DFT (LDA) run on Tl2SeI4 (101) surface [I4/mmm], 17.6 Å thick film finished: conduction band minimum below the vacuum level = 4.21 eV
PET-OMat-S (machine-learned potential) run on La2YSb2 [P4/mbm] finished: isotropic shear modulus μ (Hill approximation) = 33.16 GPa, Young's modulus (Voigt–Reuss–Hill average) = 82.31 GPa, second-order elastic constant C11 = 88.19 GPa, second-order elastic constant C12 = 32.44 GPa, second-order elastic constant C13 = 36.22 GPa, second-order elastic constant C33 = 90.63 GPa
QSGW run on cristobalite-like GeSe2 [I-42d], magnesium-for-germanium substitution, Mg doping level: 25% finished: computed largest E_g near the Fermi energy = 2.253 eV, computed energy gap between occupied and unoccupied states = 2.253 eV [measured: undoped GeSe2 (amorphous): optical gap = 2.2 eV (optical absorption)]
DFT (LDA) run on HfVS2Te2 [P2/m], 2D form, 1 monolayer (remark: doubtful: it includes the strain energy of another functional's geometry) finished: E_form = -0.80 eV per atom
DFT (r2SCAN) run on 3C-SiC [F-43m], Cd substituting for Si, 1 in 27 finished: net μ_spin per cell = 2 Bohr magnetons, maximum spin magnetic moment on a single atom = 0.198 Bohr magnetons
DFT-PBEsol run on Na3Ca2TaO6 [Fddd] finished: computed E_g^dir = 4.327 eV
hybrid DFT (HSE06) run on BaAg5Ga2 (010) surface [Immm], 11.3 Å thick film (remark: doubtful) finished: near-Fermi-level density of states (DOS, window half-width ≈ 0.2 eV) = 0.460 states/eV per atom
hybrid DFT (HSE06) run on ZrMoN2 [P-6m2] finished: near-Fermi-level density of states (DOS, window half-width ≈ 0.4 eV) = 0.281 states/eV per atom
DFT-PBEsol run on La5Ru2Ga [Fmmm], calcium-for-lanthanum substitution (site 1 of 3), 1 of 20 replaced finished: near-Fermi-level density of states (DOS, window half-width ≈ 0.4 eV) = 0.887 states/eV per atom
PET-OMAD-S (machine-learned potential) run on YSc3C2S2 [P3m1] finished: bulk modulus K = 118 GPa
SevenNet-l3i5 (machine-learned potential) run on Li3MnPt4Sn4 [P-43m] (remark: not the ground state) finished: E_form = -0.53 eV per atom
HSE12 run on α-CuAlBr4 [P-42c], (101) surface, 10.0 Å film finished: computed E_g^dir = 4.777 eV [measured: bulk CuAlBr4 (P-42c): optical gap = 4.39 eV (powder, diffuse reflectance onset)]
hybrid DFT (HSE06) run on LiMgN [F-43m] finished: computed largest E_g near the Fermi energy = 3.534 eV, computed energy gap between occupied and unoccupied states = 3.534 eV [measured: LiMgN (alloy, Fm-3m): band gap = 3.2 eV (photoacoustic spectroscopy)]
hybrid DFT (HSE06) run on Ba3Sc2BiO9 [P-3m1], calcium-for-barium substitution (site 2 of 2), 1 of 6 replaced finished: near-Fermi-level density of states (DOS, window half-width ≈ 0.4 eV) = 0.471 states/eV per atom
r2SCAN+rVV10 run on Mg2NiSi [P6_3/mmc] finished: near-Fermi-level density of states (DOS, window half-width ≈ 0.4 eV) = 0.285 states/eV per atom
hybrid DFT (HSE06) run on Ti2AlN (10-10) surface [P6_3/mmc], 12.8 Å thick film finished: vacuum work function = 3.82 eV